DFT results

compound & space group & system & experiment & theory & remark & result \\
\hline
In$_2$GaAlO$_4$ & No. 164 & - & - & LDA & - & V/N 12 Å^3/atom \\
EuOs$_4$Bi$_{12}$ & No. 204 & - & - & PBE+U & - & lattice parameter a 9.844 Å \\
cubic perovskite SrNbO$_3$ & No. 221 & uniaxial strain ∥ [110]: -1.5% & - & PET-OMAD-S (machine-learned potential) & - & strain energy 1.561 meV atom⁻¹; uniaxial normal stress (compression negative) -2.551 GPa \\
In2TeS & Ama2 & at 2 GPa & - & LDA & - & lattice parameter a 6.637 Å; b lattice parameter 11.04 Å; lattice constant c 10.97 Å; mass density 6.435 g cm⁻³; average nearest-neighbour interatomic distance 2.733 Å; minimum first-shell distance around In 2.478 Å \\
InAlAsSb & R3m & -1.2% biaxial strain in the (0001) plane & - & PBE0 & - & computed smallest direct gap 1.134 eV \\
Al2PAs & P-4m2 & on the lattice of Ga2PAs & - & LDA & - & m$_e$* 0.28 mₑ \\
TaWC$_2$ & No. 166 & under biaxial strain of -1.5% in the (10-10) plane & - & PBEsol & - & near-Fermi-level density of states (DOS, window half-width ≈ 0.2 eV) 0.360 states/eV per atom; average Fermi velocity 7.664 10⁵ m/s; strain energy 10.43 meV atom⁻¹; mean in-plane stress σ$_∥$ (positive = tensile) -10.81 GPa \\
InCu3O2 & R-3m & +0.8% biaxial strain in the (0001) plane & - & PBEsol & - & ε$_{zz}$ (z normal to the (0001) plane) -0.953 % \\
Si$_2$GeC & No. 186 & (0001) biaxial strain, ε$_∥$ = +4.5%, ε$_⊥$ = 0 & - & PBE & - & average nearest-neighbour interatomic distance 2.099 Å; minimum first-shell distance around Ge 2.337 Å; maximum first-shell bond length around germanium 2.432 Å \\
O3-NaCoO$_2$ & - & - & - & PBEsol & doubtful & ε$_s$ 11 \\
Fe$_3$CoPt$_3$ & No. 8 & - & - & LDA & - & near-Fermi-level density of states (DOS, window half-width ≈ 0.2 eV) 1.044 states/eV per atom; spin polarisation near the Fermi level -41.12 %; max. atomic spin moment m$_s$ 2.713 Bohr magnetons \\
In$_4$Te$_2$SeS & - & 2D sheet & - & HSE06@PBE & - & computed smallest direct gap 1.571 eV \\
NbAuAg2O4 & #187 & - & - & PBE & doubtful: the k-mesh, or the interpolation on it, may be too coarse & near-Fermi-level density of states (DOS, window half-width ≈ 0.2 eV) 0.163 states/eV per atom \\
GeSi$_3$O$_8$ & No. 71 & pressure: 4 GPa & - & PBEsol & without LO-TO splitting & maximum zone-center phonon frequency (no LO-TO splitting) 922 cm^-1 \\
In$_2$AlAs$_3$ & No. 6 & uniaxial strain ∥ [100]: -1.2% & - & PBEsol & doubtful: the gap is so narrow that the bands may be inverted & hole effective mass (harmonic mean over directions) 0.069 mₑ \\
TiWMoAl & No. 216 & - & - & PET-OMat-S (machine-learned potential) & - & polycrystalline shear modulus in the Voigt-Reuss-Hill approximation 49.60 GPa; Hill Young's modulus E$_H$ 136.9 GPa; single-crystal elastic constant C11 213.6 GPa; single-crystal elastic constant C12 177.7 GPa; single-crystal elastic constant C44 94.94 GPa; Poisson's ratio (Hill) 0.380 \\
CoZnTe$_2$ & No. 156 & under biaxial strain of -1.5% in the (11-20) plane & - & PBE & doubtful & near-Fermi-level density of states (DOS, window half-width ≈ 0.2 eV) 0.549 states/eV per atom; spin polarisation near the Fermi level -15.05 % \\
CoZnO$_3$ & No. 148 & uniaxial strain ∥ [0001]: +0.5% & - & PW91 & - & net spin moment 0.2 μ_B/atom \\
WNbSi$_4$ & No. 67 & - & - & PET-OMAD-S (machine-learned potential) & without LO-TO splitting & maximum zone-center phonon frequency (no LO-TO splitting) 386 cm^-1 \\
ZnO & - & - & C33 = 210.9 GPa (single crystal, 300 K), C44 = 44.3 GPa (wurtzite) & PBEsol & - & single-crystal elastic constant C33 216.8 GPa; single-crystal elastic constant C44 36.00 GPa \\
Tl$_6$TeO$_6$ & No. 148 & - & - & HSE06@PBE & - & computed smallest direct gap 2.437 eV \\
Ca$_2$ZrSnO$_6$ & No. 25 & - & - & rigid-ion Morse (force field) & - & polycrystalline shear modulus in the Voigt-Reuss-Hill approximation 75.23 GPa; Hill Young's modulus E$_H$ 193.3 GPa; Poisson's ratio (Hill) 0.285; polycrystalline longitudinal elastic wave velocity v$_l$ 7.296 km/s; polycrystalline shear wave velocity 4.002 km/s; θ$_D$ from the mean sound velocity 555.8 K \\
Sn$_2$FeNbO$_6$ & No. 123 & - & - & PBE & - & net spin moment 0.3 μ_B/atom \\
Pb$_2$SSe & No. 166 & - & - & LDA & doubtful: it includes the strain energy of another functional's geometry & formation enthalpy -0.6 eV per atom \\
MgZnTe$_2$ & No. 160 & - & - & HSE06@PBE & - & computed energy band gap 2.2 eV \\
SnSi$_4$C$_5$ & No. 44 & - & - & HSE06@PBE & - & computed energy band gap 1.7 eV \\
MoCo & No. 166 & - & - & r2SCAN & not the ground state & net spin moment 0.8 μ_B/atom \\
GeSi2 & Cm & - & - & r2SCAN & doubtful: it includes the strain energy of another functional's geometry & formation enthalpy 0.0 eV per atom \\
Sn2SiGeO8 & Pmmm & - & - & PBEsol & - & computed smallest direct gap 1.044 eV \\
Pt$_2$Ge & No. 194 & pressure: 1.5 GPa & - & optB86b-vdW & - & near-Fermi-level density of states (DOS, window half-width ≈ 0.2 eV) 0.543 states/eV per atom \\
Pd$_3$Cu$_3$Sn$_2$ & No. 166 & lattice fixed to that of Co$_3$Cu$_3$Sn$_2$ & - & PBE & - & near-Fermi-level density of states (DOS, window half-width ≈ 0.2 eV) 0.269 states/eV per atom \\
TiHf$_2$TaO$_8$ & No. 3 & - & - & SCAN & - & net spin moment 0.1 μ_B/atom \\